Calculated properties

With RPA@r2SCAN, we obtain for tetragonal TaAl (I4_1/amd) a formation enthalpy of -0.20 eV atom⁻¹. In experiments on TaAl (phase not stated), the formation enthalpy is -19.2 kcal/mol (298 K).
Calculations on CdZn2In2O6 (R3m) (-3% biaxial strain in the (11-20) plane) with PBEsol yield an average volume per atom of 13.1 A^3/atom.
Calculations on hexagonal NbRu3 (P6_3/mmc) with HSEsol+SOC yield an average volume per atom of 14.0 A^3/atom.
Calculations on tetragonal TaNb5Si2 (P-4m2) with r2SCAN+D3(BJ)-ATM+SOC yield an average DOS within approximately ±0.4 eV of the Fermi level of 0.969 states/eV per atom and an energy of mixing ΔE_mix (reference states: Nb3Si and Ta3Si, both in space group Pm-3n) of 1.284 meV atom⁻¹.
Calculations on cubic Zr6PtIn (Pm-3) with HSE12 (remark: without LO-TO splitting) yield a top zone-centre optical mode of 256 cm⁻¹.
With r2SCAN, we obtain for TaTiCN (P-6m2) a formation enthalpy of -0.89 eV atom⁻¹.
Calculations on Mg2SeI2 (P-3m1) with rev-vdW-DF2 yield a bulk modulus B0 of 25 GPa.
Calculations on tetragonal BaCa4Cd (P4/mmm) (+3% (001) biaxial strain, out-of-plane dimension fixed) with PBEsol yield a wavenumber of the lowest-lying optical phonon at the Brillouin zone centre (negative if imaginary) of 38.50 cm⁻¹.
With HSE06, we obtain for orthorhombic B2Al2N3As (Pmm2) an average volume per atom of 9.8 A^3/atom.
Calculations on Ga4Te3Se (P3m1) (+1.5% shear strain between [0001] and [11-20]) with PBEsol+D3(BJ) yield a theoretical energy band gap of 0.41 eV.
With HSE06, we obtain for CsAuZnTe2 (Cmme) a bulk modulus B0 of 16 GPa.
With PET-OMat-S (machine-learned potential), we obtain for monoclinic V4Ni (C2/m) (remark: without LO-TO splitting) a top zone-centre optical mode of 285 cm⁻¹.
Calculations on Cr3Si (Pm-3n) with PBEsol yield an average volume per atom of 11.1 A^3/atom. As measured, it has a volume of 11.81 Å³/atom (diffraction).
With HSE06, we obtain for cubic Y6InBiO2 (Fm-3m) (-0.5% [110] uniaxial strain) an average volume per atom of 21.8 A^3/atom.
Calculations on trigonal SnGe3 (P3m1) (-3% [11-20] uniaxial strain) with MACE-MPA-0 (machine-learned potential) yield an average volume per atom of 25.9 A^3/atom.
With LDA, we obtain for tetragonal ZrAu2Zn (P4/mmm) an average DOS within approximately ±0.2 eV of the Fermi level of 0.586 states/eV per atom and an average Fermi velocity of 6.320 10⁵ m/s.
With PBEsol, we obtain for orthorhombic TiS2 (Pca2_1) a wavenumber of the lowest-lying optical phonon at the Brillouin zone centre (negative if imaginary) of 105.5 cm⁻¹.
With PET-OMAD-S (machine-learned potential), we obtain for tetragonal Al2CO (P-4m2) (-1% (001) biaxial strain) a lattice thermal conductivity at 300 K, averaged over x, y and z of 51.92 W/m-K, a phonon thermal conductivity perpendicular to the c-axis at 300 K of 56.66 W/m-K, a c-axis component of the lattice thermal conductivity tensor at 300 K of 42.46 W/m-K and a lattice thermal conductivity (κxx + κyy + κzz)/3 at 300 K with one isotope per element of 52.01 W/m-K.
With PBEsol+D3(BJ), we obtain for CaCd3 (Pm-3m) a formation enthalpy of -0.24 eV atom⁻¹. As measured, CaCd3 (phase not stated) has a formation enthalpy of -30 kcal/mol, or -0.325 eV/atom (298 K).
With SevenNet-0 (machine-learned potential), we obtain for triclinic LiSn2Br5 (P-1) (lattice parameters set to LiSn2Cl5 values) a wavenumber of the lowest-lying optical phonon at the Brillouin zone centre (negative if imaginary) of -80.15 cm⁻¹.
With PBEsol, we obtain for orthorhombic La2SeO5 (Aem2) (pressure: 2 GPa) an average volume per atom of 15.9 A^3/atom.
With MACE-MPA-0 (machine-learned potential), we obtain for Hf3CuAl3Si2 (P-62m) a C44 of 114.4 GPa, a ν_VRH of 0.290, a longitudinal sound speed in the polycrystalline material of 5.403 km/s, a transverse acoustic velocity vT in polycrystalline form of 2.940 km/s and a Debye temperature ΘD from the average sound velocity of 385.6 K.
With PBEsol, we obtain for rhombohedral Ga2Al2P3N (R3m) a polycrystalline shear modulus in the Voigt-Reuss-Hill approximation of 49.95 GPa, an isotropic Young's modulus in the Voigt–Reuss–Hill (VRH) scheme of 128.1 GPa, a C11 of 165.1 GPa, a C12 of 65.71 GPa and a C13 of 53.02 GPa.
Calculations on monoclinic Zr2CrMnFe2 (C2/m) with PBEsol yield an average DOS within approximately ±0.4 eV of the Fermi level of 1.113 states/eV per atom, a near-EF spin polarization of -9.17 %, a polycrystalline shear modulus in the Voigt-Reuss-Hill approximation of 57.96 GPa, an isotropic Young's modulus in the Voigt–Reuss–Hill (VRH) scheme of 156.9 GPa, a highest Γ-point phonon frequency of the simulation cell of 328.9 cm⁻¹ and a maximum site-projected spin moment of 1.298 μ_B.
Calculations on rhombohedral InGaN2 (R-3m) (pressure: 1.5 GPa) with PET-MAD-S 1.6 (machine-learned potential) yield an average volume per atom of 10.9 A^3/atom.
With r2SCAN, we obtain for monoclinic AuAg2 (C2/m) (-1.5% (001) biaxial strain) an average DOS within approximately ±0.2 eV of the Fermi level of 0.243 states/eV per atom, an E_strained − E_unstrained of 3.453 meV atom⁻¹ and an average in-plane stress (σxx + σyy)/2 (tensile > 0) of -2.285 GPa.
Calculations on monoclinic NbSi3C4 (Cm) with HSE06 yield a theoretical energy band gap of 0.00 eV.
Calculations on rhombohedral Cs4ZnAs2 (R-3m) with HSE06 yield a theoretical energy band gap of 1.24 eV.
Calculations on LuCuGe (P63mc) with PBEsol yield an average DOS within approximately ±0.2 eV of the Fermi level of 0.151 states/eV per atom, a polycrystalline shear modulus in the Voigt-Reuss-Hill approximation of 70.69 GPa, an isotropic Young's modulus in the Voigt–Reuss–Hill (VRH) scheme of 173.9 GPa, a C11 of 213.3 GPa, a C12 of 79.24 GPa and a C13 of 63.21 GPa.
With HSE06+D3, we obtain for monoclinic TeSe2 (C2) (uniaxial [010] strain of +1.6%, laterally clamped) a mean NN distance of 2.441 angstrom, a shortest Se nearest-neighbour distance of 2.381 angstrom and a longest Se–neighbour distance in the first coordination sphere of 2.560 angstrom.
Calculations on MnCdZnO3 (P-3m1) (on the lattice of MgCdZnO3) with r2SCAN+rVV10 yield a magnetic moment per atom of 0.83 μB per atom.
Calculations on monoclinic Mg2PbGeP2As2 (C2) with r2SCAN (remark: doubtful) yield a static εr of 13.9.